sphalerite zinc telluride, -1.2% [110] uniaxial strain by CHGNet 0.3.0+D3(BJ) (machine-learned potential) → volume 28.2 Å³ per atom [observed: unstrained ZnTe (F-43m): volume = 28.22 Å³/atom (diffraction)]
Ca2N2Cl in C2/c, no. 15 by HSE06 → volume 17.1 Å³ per atom
SnCa3S4 in P4/mmm, no. 123 by rev-vdW-DF2 → volume 23.3 Å³ per atom
NaKRbAs in F-43m, no. 216 by HSE06 → volume 30.4 Å³ per atom
ordered Mg0.25Cd0.5Hg0.25S in Pm, no. 6, -1.2% [001] uniaxial strain by PET-MAD-S 1.6 (machine-learned potential) → volume 24.8 Å³ per atom
Cs2PbS2O8 in R-3m by r2SCAN → volume 16.8 Å³ per atom
Ni2CuAl3 in Imma, no. 74 by HSE06 → volume 14.2 Å³ per atom
wurtzite gallium nitride in P63mc, no. 186, (10-10) in-plane biaxial strain of +1% by Tersoff (force field) → volume 11.5 Å³ per atom [observed: unstrained GaN (P63mc): volume = 11.52 Å³/atom (diffraction)]